{"compound": "CuCl2", "space_group": "I-42d", "method": "r2SCAN+rVV10", "volume [Å³/atom]": 22.9, "observed": "CuCl2 (C2/m): volume 21.92 Å³/atom (diffraction)"}
{"compound": "RbWF4", "space_group": "#127", "method": "r2SCAN meta-GGA", "volume [Å³/atom]": 17.3}
{"compound": "V6SeS11", "space_group": "#157", "method": "r2SCAN+rVV10", "volume [Å³/atom]": 17.9}
{"compound": "LiNb3Ir3Ga3", "space_group": "#44", "method": "r2SCAN meta-GGA", "volume [Å³/atom]": 16.6}
{"compound": "InF3", "space_group": "#167", "method": "r2SCAN meta-GGA", "volume [Å³/atom]": 14.8, "observed": "volume 15.19 Å³/atom (diffraction)"}
{"compound": "CeU2O7", "space_group": "#44", "method": "r2SCAN+U", "volume [Å³/atom]": 12.1}
{"compound": "CsAgO2", "space_group": "#63", "method": "r2SCAN+rVV10", "volume [Å³/atom]": 23.2}
{"compound": "Ni8O9", "space_group": "#12", "method": "r2SCAN+U", "volume [Å³/atom]": 9.5}
{"compound": "MgNi", "space_group": "#123", "method": "r2SCAN meta-GGA", "volume [Å³/atom]": 13.7}
{"compound": "YCoO3", "space_group": "Pnma", "method": "r2SCAN+U", "volume [Å³/atom]": 10.2}
{"compound": "CuPS", "space_group": "#44", "method": "r2SCAN meta-GGA", "volume [Å³/atom]": 17.2}
{"compound": "Na2RuNbO6", "space_group": "#148", "method": "r2SCAN meta-GGA", "volume [Å³/atom]": 12.5}
{"compound": "RbYMnF6", "space_group": "#216", "method": "r2SCAN+U", "volume [Å³/atom]": 17.6}
{"compound": "KCu2O3", "space_group": "Cmmm", "method": "r2SCAN meta-GGA", "volume [Å³/atom]": 14.6}
{"compound": "Cm3BO6", "space_group": "#36", "method": "r2SCAN+rVV10", "volume [Å³/atom]": 13.2}
{"compound": "Mn2FeRuO6", "space_group": "#146", "method": "r2SCAN+U", "volume [Å³/atom]": 10.7}
{"compound": "NaAlMo2O8", "space_group": "P-3m1", "method": "r2SCAN meta-GGA", "volume [Å³/atom]": 13.9, "observed": "NaAlMo2O8 (C2/c): volume 14.07 Å³/atom (diffraction)"}
{"compound": "NiOsSi", "space_group": "#62", "method": "r2SCAN meta-GGA", "volume [Å³/atom]": 11.9}
{"compound": "CsLuCd2Te4", "space_group": "P3m1", "method": "r2SCAN meta-GGA", "volume [Å³/atom]": 37.1}
{"compound": "Tl2ZnSnTe4", "space_group": "#121", "method": "r2SCAN+rVV10", "volume [Å³/atom]": 31.6}
{"compound": "Ca2ZnGe3", "space_group": "P6/mmm", "method": "r2SCAN meta-GGA", "volume [Å³/atom]": 22.1}
{"compound": "Sr2CrOsO6", "space_group": "#87", "method": "DFT (PBE)", "volume [Å³/atom]": 12.0}
{"compound": "Cs4Pu3O12", "space_group": "C2/m", "method": "r2SCAN meta-GGA", "volume [Å³/atom]": 20.5}
{"compound": "Li2VF6", "space_group": "P-31m", "method": "r2SCAN+rVV10", "volume [Å³/atom]": 9.7}